DFT results

Formula  Symmetry  Case  measured  Theory  Computed widest gap in the density of states around EF [eV]  Computed energy separation between the highest filled and lowest empty states [eV]
3C-carborundum  -  -  band gap = 2.3 eV (3C, indirect)  TASK  1.980  1.980
Cu2O  R-3m  neutral O vacancy, 24-atom cell  undoped Cu2O (phase not stated): band gap = 2.17 eV (yellow series, forbidden transition)  HSE  2.700  2.700
monoclinic Bi3SbTe6  Cm  -  -  r2SCAN+D4  0.343  0.343
rhombohedral Zn2SSe  R3m  P on the Se site, 1 in 7  -  GGA-PBE  1.459  0.000
BaSrTi2O6  Pm  -  BaSrTi2O6 (alloy, Pm-3m): band gap = 3.46 eV (film, optical absorption edge)  GGA-PBEsol  1.794  1.794
trigonal Mg3Cd3SeTe5  P3m1  -  -  r2SCAN+D4  1.201  1.201
Ge5Si2  C2/m  Sb substituting for Ge (site 1 of 5), 5% Sb  -  r²SCAN  0.586  0.000
rhombohedral indium gallium zinc oxide  R3m  neutral vacant O site (next to 3 In and 1 Zn), 28-atom cell  undoped InGaZnO4 (R-3m): band gap = 3.27 eV (powder, optical gap)  GGA-PBEsol  1.030  1.030
Cd4SSe2Te  P3m1  neutral Cd vacancy (next to 3 Se and 1 Te), 32-atom cell  -  GGA-PBEsol  0.483  0.000
monoclinic Hf2ZrTiO8  Pm  neutral vacant O site (next to 1 Ti), 24-atom cell  -  r2SCAN+D3(BJ)-ATM  2.703  0.706
orthorhombic Al3InPAs3  Amm2  neutral P antisite on the Al site (next to 4 As), 32-atom cell  -  DFT-LDA  0.321  0.000
rhombohedral C4Si  R-3m  -  -  PBE0  2.710  2.710
orthorhombic Mg3ZnO4  Pmm2  -  -  SCAN  2.365  2.365
Sb2STe2  -  Si on the Sb site (5-fold site) in a sheet, 1 in 12  -  GGA-PBE  0.416  0.000
rock-salt tin(II) selenide  Fm-3m  -  SnSe (layered orthorhombic, Pnma): band gap = 0.86 eV (298 K)  HSE  0.272  0.272
Rb2Sn2O3  R-3m  neutral O vacancy, 28-atom cell  -  HSE  1.330  1.330